According to PBEsol, NiZnTi2O6 [R3] (-3% [1-100] uniaxial strain) (remark: doubtful) has a direction-averaged hole mass m_h (harmonic mean) of 2.200 mₑ.
At the LDA level, Ag3Cu3Sn2 [Pmm2] (+2% (001) biaxial strain) (remark: doubtful) shows a strain-induced change in total energy of 4.990 meV/atom.
At the PBEsol level, InGaAlAs3 [P3m1] shows a VRH shear modulus G of 35.08 GPa, a Hill Young's modulus E_H of 89.12 GPa, an elastic stiffness c11 of 116.3 GPa, an elastic stiffness c12 of 40.19 GPa and an elastic stiffness c13 of 34.73 GPa.
According to LDA, RuGe [Pm-3m] (constrained to the RuSi lattice) has a bulk modulus B of 371 GPa.
At the GFN1-xTB (tight binding) level, B4N3P [Imm2] (remark: without LO-TO splitting) shows an ω_max(Γ) of 1496 cm⁻¹.
According to PBE, Ba3ZrTi2O9 [Pmm2] (at p = 8 GPa) (remark: doubtful) has a direction-averaged hole mass m_h (harmonic mean) of 1.238 mₑ.
According to SevenNet-0 (machine-learned potential), In2GaSb3 [Imm2] has a bulk modulus B of 37 GPa.
At the r²SCAN level, Mn2NiSi [F-43m] (on the lattice of Mn2RuSi) shows a DOS within ~0.2 eV of E_F of 1.251 states/eV per atom, an avg. Fermi velocity v_F of 1.938 10⁵ m/s, a spin polarisation near the Fermi level of -72.24 % and a maximum site-projected spin moment of 3.846 μB.
According to PBEsol, Pd3Fe [R-3m] has a DOS within ~0.2 eV of E_F of 0.947 states/eV per atom, an avg. Fermi velocity v_F of 3.742 10⁵ m/s, a spin polarisation near the Fermi level of -28.22 % and a maximum site-projected spin moment of 3.043 μB. Experimentally, Pd3Fe (Cu3Au type, Pm-3m) has an ordered moment of 2.7 μB (for Fe).
According to CHGNet 0.3.0 (machine-learned potential), rutile-type nickel fluoride (+1% (001) biaxial strain) has a cell volume per atom of 11.7 Å^3/atom. In experiments on unstrained NiF2 (P42/mnm), the volume is 11.12 Å³/atom (diffraction).
At the r²SCAN level, TiNbCo6 [P-6m2] (remark: doubtful) shows a DOS within ~0.2 eV of E_F of 1.034 states/eV per atom, a spin polarisation near the Fermi level of -74.70 % and a maximum site-projected spin moment of 1.148 μB.
According to r²SCAN, scandium tantalate [P-4m2] has a cell volume per atom of 10.5 Å^3/atom.